Calculated properties

formula	symmetry	case	functional	volume [Å³/atom]	experiment
CoAu7Si2	I4/mmm	-	DFT (PBEsol)	16.8	-
Ba2Mg4Ni2ZnCd	P4mm	-	r2SCAN meta-GGA	24.5	-
Hf2SnC MAX phase	-	-	r2SCAN meta-GGA	17.3	-
TiMoCr2N4	Pmm2	external pressure of 4.5 GPa	DFT (PBEsol)	8.8	-
beta-PbO2	P42/mnm	-0.5% biaxial strain parallel to (110)	MACE-MPA-0 (machine-learned potential)	14.7	unstrained PbO2 (P42/mnm): volume 13.88 Å³/atom (diffraction)
Sc3O	P6322	+1% biaxial strain parallel to (0001)	r2SCAN meta-GGA	18.3	-
HfSn2S2Se4	Cm	-	rev-vdW-DF2	25.1	-
SnO	Pca21	-	rev-vdW-DF2	19.5	SnO (P4/nmm): volume 17.48 Å³/atom (diffraction)
kesterite-type Cu2ZnSnSe4	-	+1.5% biaxial strain parallel to (110)	SG4	23.0	unstrained Cu2ZnSnSe4 (I-42m): volume 22.93 Å³/atom (diffraction)
ScAgGe2	P4/nmm	-	DFT (PBEsol)	17.6	-
Sr2SbTaO6	Fm-3m	external pressure of 6 GPa	r2SCAN meta-GGA	14.3	-
YGe2	I41/amd	-	DFT (PBEsol)	21.1	-
Y2CI2	P-3m1	-	vdW-DF-cx	26.4	-
Al5InP2As4	P3m1	-	WC	22.9	-
Pd5Al	P4/mmm	-	DFT (PBEsol)	14.3	-
ZnMgAsO4F	C2/c	-	SevenNet-0 (machine-learned potential)	11.8	-